Computed values

At the LDA level, rhombohedral AlBiO$_{3}$ (ε = +2.4% along [11$\bar{2}$0], all other strain components zero) shows a computed E$_{g}$ (direct) of 2.946 eV.
At the PBEsol level, InGa4N2As3 (R3m) (-1.2% uniaxial strain along [11-20]) shows a strain energy of 0.851 meV atom⁻¹ and a σ$_{uniaxial}$ (tensile > 0) of -1.171 GPa.
At the HSE06 level, L12 GaFe$_{3}$ (Pm$\bar{3}$m) (uniaxial [110] strain of -1%) shows a computed band gap E$_{g}$ of 0.00 eV.
According to PBEsol, Au$_{5}$Pt (P$\bar{6}$2m) has an average volume per atom of 16.7 Å^3/atom.
At the WC level, ZrTiNi2Si2 (P-4m2) (remark: doubtful) shows a harmonic average of the effective mass of holes over crystal directions of 0.994 m0.
At the PBEsol level, Co4Pt5Cd (P4/mmm) shows an average volume per atom of 13.6 Å^3/atom.
At the PBEsol level, CdGeCl$_{6}$ (R$\bar{3}$) (using the CdSnCl$_{6}$ cell parameters) shows a G$_{VRH}$ of 12.36 GPa, an E$_{VRH}$ of 29.88 GPa, a C11 of 28.44 GPa, a C12 of 4.22 GPa and a C13 of 12.56 GPa.
At the TASK level, HgZnSSe (P3m1) (biaxially strained by -4.5% in the (10$\bar{1}$0) plane, cell otherwise fixed) shows a harmonic average of the effective mass of holes over crystal directions of 0.381 m0.
At the GW (G0W0@r²SCAN) level, C$_{14}$H$_{16}$Cl$_{2}$N$_{2}$O$_{6}$ (P$\bar{1}$) (at p = 1.5 GPa) shows a computed E$_{g}$ (direct) of 3.962 eV.
At the PBEsol level, rock salt uranium monoantimonide shows a magnetic moment of 1.30 μB per atom.
According to PET-OMat-S (machine-learned potential), Al$_{3}$Zr$_{5}$ (I4/mcm) has a formation energy of -0.37 eV/atom. As measured, it has a formation enthalpy of -384 kJ/mol (Knudsen effusion).
According to PBEsol, In$_{4}$MnMgSe$_{8}$ (R3m) (remark: not the ground state) has a magnetic moment of 0.35 μB per atom.
At the r2SCAN level, Mo$_{4}$Nb$_{2}$V (R3m) shows a DOS within ~0.2 eV of E$_{F}$ of 0.895 states/eV per atom.
According to PET-OMat-S (machine-learned potential), Al$_{9}$CuAg$_{2}$ (C2/m) has an average volume per atom of 16.4 Å^3/atom.
At the LDA level, RuNb (P4/nmm) (remark: doubtful) shows a mean Fermi velocity ⟨v$_{F}$⟩ of 2.651 10⁵ m/s.
According to r²SCAN+D3(BJ), SrSb$_{4}$O$_{6}$Br$_{2}$ (I4/mmm) (under biaxial strain of +1.5% in the (001) plane) has a strain energy of 4.747 meV atom⁻¹ and a mean in-plane normal stress in the tension-positive convention of 2.826 GPa.
According to MACE-MPA-0 (machine-learned potential), MoVB$_{3}$ (C2/m) has an average volume per atom of 8.9 Å^3/atom.
According to N12, Co$_{4}$Ba$_{4}$SiGe$_{3}$ (I4mm) (under biaxial strain of -1% in the (001) plane) has an average volume per atom of 25.3 Å^3/atom.
According to r2SCAN, PtCoFe$_{14}$ (I4/mmm) (remark: doubtful: it includes the strain energy of another functional's geometry) has a formation energy of -0.09 eV/atom.
At the HSE06 level, WPb3S4Se4 (R3m) shows a computed band gap E$_{g}$ of 0.80 eV.
According to r2SCAN, Fe$_{2}$Lu$_{2}$O$_{3}$Se$_{2}$ (I4/mmm) (remark: doubtful) has an average volume per atom of 15.6 Å^3/atom.
At the HSE06+D3 level, TePCl (P3m1) shows a mass density of 4.364 g/cc, a mean nearest-neighbour distance of 2.647 Å, a lattice parameter a of 3.743 Å, a c of 6.086 Å and an average nearest-neighbor distance at the 6-coordinate P site of 2.652 Å.
According to r²SCAN+D4+SOC, Fr2ZnCdAs2 (P-6m2) (+1% biaxial strain in the (0001) plane) has an average volume per atom of 34.2 Å^3/atom.
According to HSE12, Al$_{2}$Ti$_{5}$C$_{3}$ MAX phase (biaxially strained by +2% in the (11$\bar{2}$0) plane, cell otherwise fixed) has a DOS within ~0.2 eV of E$_{F}$ of 0.214 states/eV per atom.